Computed values

compound & space group & case & functional & result & experiment \\
\hline
PtPd$_{4}$Ni$_{4}$ & I4/mmm & Ni-site Co, substituted fraction x = 1/12 & r²SCAN+rVV10 & substitution energy E$_{sub}$ -0.1 eV & - \\
TiNb$_{2}$Pt & P4$_{2}$/mmc & neutral Ti vacancy defect, 32-atom supercell & r2SCAN & N(E) within ~0.4 eV of E$_{F}$ 0.868 states/eV per atom & - \\
Sn$_{3}$Se$_{4}$ & C2/m & (110) surface plane, 7.6 Å thick & r2SCAN & ⟨d$_{NN}$⟩ 2.683 Å; slab thickness between the outermost nuclei 6.312 Å; shortest interatomic contact 2.617 Å & - \\
MgZn2O3 & P-3m1 & (10-10) surface, 10.4 Å film & HSE12 & theoretical E$_{g}$ 1.8 eV & MgZn2O3 (alloy, P63mc): band gap 3.99 eV (film, optical transmission) \\